Simulation summary

| formula | space group | case | method | remark | result | experimental value |
|---|---|---|---|---|---|---|
| GaIn7S2Se6 | P3m1, #156 | lead-on-indium substitution (site 2 of 7), site fraction 1/21 | rVV10 | doubtful | total spin moment per cell 0.344 μ_B; largest local spin magnetic moment μ_spin 0.040 μ_B | - |
| YbZn11 | I41/amd, #141 | - | HSE06 hybrid DFT | doubtful: it includes the strain energy of another functional's geometry | ΔH_f -0.16 eV/atom | - |
| H2LiN | C2/c, #15 | - | PET-OMAD-S+D3(BJ) (machine-learned potential) | - | volume 7.5 Å^3/atom | H2LiN (I-4): volume 8.13 Å³/atom (diffraction) |
| Ti2Co3NiGe4 | C222 | - | HSE06 hybrid DFT | - | ΔH_f -0.15 eV/atom | - |